DFT results

## HfAuCuZn (space group F-43m, no. 216)
r2SCAN meta-GGA results
length of lattice vector a: 6.351 Å
crystal density: 13.08 g/cm^3
average distance from each atom to its closest neighbor: 2.750 Å

## Sc2Sn (space group P63/mmc)
r2SCAN meta-GGA results
length of lattice vector a: 5.028 Å
c-axis length: 6.180 Å
crystal density: 5.121 g/cm^3
average distance from each atom to its closest neighbor: 2.965 Å

## NbVMo2 (space group Fm-3m, no. 225)
r2SCAN meta-GGA results
length of lattice vector a: 6.282 Å
crystal density: 8.994 g/cm^3
average distance from each atom to its closest neighbor: 2.720 Å

## Cd4Zn3S5Te2 (space group R3m), -0.5% biaxial strain in the (0001) plane
r2SCAN meta-GGA results
length of lattice vector a: 4.099 Å
c-axis length: 72.57 Å
crystal density: 5.008 g/cm^3
average distance from each atom to its closest neighbor: 2.480 Å
d_min(Cd–first shell): 2.504 Å
longest Cd–X distance (X = first-shell neighbor): 2.800 Å

## NdInOSe2 (space group P4/nmm, no. 129), at p = 1.5 GPa
DFT (PBEsol) results
length of lattice vector a: 3.967 Å
c-axis length: 13.10 Å
crystal density: 6.979 g/cm^3
average distance from each atom to its closest neighbor: 2.484 Å
d_min(O–first shell): 2.302 Å
longest O–X distance (X = first-shell neighbor): 2.302 Å

## indium monoantimonide-I
r2SCAN meta-GGA results
length of lattice vector a: 6.558 Å
crystal density: 5.571 g/cm^3
average distance from each atom to its closest neighbor: 2.840 Å
d_min(In–first shell): 2.840 Å
longest In–X distance (X = first-shell neighbor): 2.840 Å
observed: a = 6.48 Å (cubic), density = 5.775 g/cm³ (cubic, 300 K)

## GaAlNP (space group P3m1, no. 156), +3% [0001] uniaxial strain
r2SCAN meta-GGA results
length of lattice vector a: 3.490 Å
c-axis length: 5.973 Å
crystal density: 3.734 g/cm^3
average distance from each atom to its closest neighbor: 2.049 Å
d_min(P–first shell): 2.274 Å
longest P–X distance (X = first-shell neighbor): 2.388 Å

## Be2PN3 (space group Cmc21), -0.75% uniaxial strain along [001]
r2SCAN meta-GGA results
length of lattice vector a: 8.435 Å
lattice parameter b: 4.877 Å
c-axis length: 4.530 Å
crystal density: 3.244 g/cm^3
average distance from each atom to its closest neighbor: 1.659 Å
d_min(N–first shell): 1.606 Å
observed: Be2PN3 (Cmc21): a = 8.461, b = 4.878, c = 4.569 Å (powder X-ray diffraction, on the paper's own axes)

## Pt4AgTiCu4 (space group Pmmm), at 20 GPa
r2SCAN meta-GGA results
length of lattice vector a: 2.740 Å
lattice parameter b: 3.469 Å
c-axis length: 13.54 Å
crystal density: 15.35 g/cm^3
average distance from each atom to its closest neighbor: 2.583 Å
d_min(Pt–first shell): 2.564 Å

## wurtzite boron monophosphide (space group P6_3mc, no. 186)
r2SCAN meta-GGA results
length of lattice vector a: 3.188 Å
c-axis length: 5.290 Å
crystal density: 2.981 g/cm^3
average distance from each atom to its closest neighbor: 1.957 Å
average nearest-neighbor distance around P (CN = 4): 1.963 Å
observed: BP (sphalerite, F-43m): density = 2.9 g/cm³ (low-temperature form)

## TiSiC2 (space group P6_3mc, no. 186), at p = 5 GPa
r2SCAN meta-GGA results
length of lattice vector a: 3.205 Å
c-axis length: 10.26 Å
crystal density: 3.640 g/cm^3
average distance from each atom to its closest neighbor: 1.901 Å
d_min(Si–first shell): 1.859 Å
longest Si–X distance (X = first-shell neighbor): 1.923 Å

## In2AlP2As (space group I-4m2, no. 119), at p = 3 GPa
r2SCAN meta-GGA results
length of lattice vector a: 4.062 Å
c-axis length: 17.24 Å
crystal density: 4.593 g/cm^3
average distance from each atom to its closest neighbor: 2.458 Å
d_min(Al–first shell): 2.377 Å
longest Al–X distance (X = first-shell neighbor): 2.377 Å

## Sn3Ge4C (space group P3m1), at 1.5 GPa
r2SCAN meta-GGA results
length of lattice vector a: 4.018 Å
c-axis length: 13.44 Å
crystal density: 5.820 g/cm^3
average distance from each atom to its closest neighbor: 2.373 Å
d_min(C–first shell): 2.006 Å
longest C–X distance (X = first-shell neighbor): 2.006 Å

## PdSe2 (palladium diselenide) (space group P2_1/c, no. 14), at p = 3 GPa
DFT (PBEsol) results
length of lattice vector a: 3.889 Å
lattice parameter b: 5.961 Å
c-axis length: 6.062 Å
crystal density: 7.487 g/cm^3
average distance from each atom to its closest neighbor: 2.454 Å
d_min(Se–first shell): 2.431 Å
observed: PdSe2 (distorted pyrite-type orthorhombic, Pbca) at ambient pressure: density = 6.77 g/cm³

## In3Al4P4As3 (space group R3m, no. 160), at p = 3 GPa
HSE06 hybrid DFT results
length of lattice vector a: 4.008 Å
c-axis length: 68.96 Å
crystal density: 4.159 g/cm^3
average distance from each atom to its closest neighbor: 2.419 Å
d_min(P–first shell): 2.333 Å
longest P–X distance (X = first-shell neighbor): 2.531 Å

## Ca2SeF2 (space group P-3m1, no. 164)
r2SCAN meta-GGA results
length of lattice vector a: 4.000 Å
c-axis length: 6.650 Å
crystal density: 3.553 g/cm^3
average distance from each atom to its closest neighbor: 2.433 Å
average nearest-neighbor distance around Se (CN = 6): 2.913 Å

## HfZrCSb (space group P-6m2, no. 187)
r2SCAN meta-GGA results
length of lattice vector a: 3.441 Å
c-axis length: 13.80 Å
crystal density: 9.467 g/cm^3
average distance from each atom to its closest neighbor: 2.486 Å

## TlHGeF6 (space group P1, no. 1)
DFT (PBEsol) results
remark: doubtful
length of lattice vector a: 4.679 Å
lattice parameter b: 5.696 Å
c-axis length: 5.723 Å

## ordered Sc0.5Ga0.5N (space group R-3m, no. 166)
r2SCAN meta-GGA results
length of lattice vector a: 3.118 Å
c-axis length: 14.87 Å
crystal density: 5.676 g/cm^3
average distance from each atom to its closest neighbor: 2.171 Å
d_min(Ga–first shell): 2.155 Å
longest Ga–X distance (X = first-shell neighbor): 2.155 Å

## rhombohedral C3S, -0.5% [0001] uniaxial strain
r2SCAN meta-GGA results
length of lattice vector a: 7.126 Å
c-axis length: 25.02 Å
crystal density: 3.101 g/cm^3
average distance from each atom to its closest neighbor: 1.951 Å
d_min(Si–first shell): 1.617 Å
longest Si–X distance (X = first-shell neighbor): 1.656 Å
observed: unstrained Ca3SiO5 (R, R3m): a = 7.057, c = 24.974 Å (single crystal, stabilised with Sr); unstrained Ca3SiO5 (hatrurite, R3m): density = 3.02 g/cm³

## SbTeS (space group P-1, no. 2)
DFT (PBEsol) results
length of lattice vector a: 4.096 Å
lattice parameter b: 6.460 Å
c-axis length: 7.363 Å
crystal density: 5.579 g/cm^3
average distance from each atom to its closest neighbor: 2.559 Å
average nearest-neighbor distance around S (CN = 3): 2.671 Å

## Th2N2Se (space group P-3m1, no. 164)
r2SCAN meta-GGA results
length of lattice vector a: 4.040 Å
c-axis length: 7.194 Å
crystal density: 9.325 g/cm^3
average distance from each atom to its closest neighbor: 2.527 Å
d_min(Th–first shell): 2.369 Å
longest Th–X distance (X = first-shell neighbor): 2.398 Å
observed: a = 4.029, c = 7.156 Å (Ce2O2S type, X-ray diffraction), density = 9.43 g/cm³ (Ce2O2S type, X-ray density, X-ray diffraction)

## LaThN2I (space group P2_1/m, no. 11), at p = 2 GPa
HSE06 hybrid DFT results
length of lattice vector a: 7.375 Å
lattice parameter b: 4.254 Å
c-axis length: 8.273 Å
crystal density: 6.999 g/cm^3
average distance from each atom to its closest neighbor: 2.528 Å
d_min(La–first shell): 2.377 Å

## SrTe (strontium monotelluride) (space group P6_3/mmc, no. 194), +1.2% [11-20] uniaxial strain
r2SCAN meta-GGA results
length of lattice vector a: 4.664 Å
c-axis length: 8.099 Å
crystal density: 4.647 g/cm^3
average distance from each atom to its closest neighbor: 3.372 Å
d_min(Te–first shell): 3.372 Å
longest Te–X distance (X = first-shell neighbor): 3.381 Å
observed: unstrained SrTe (rock-salt, Fm-3m): density = 4.83 g/cm³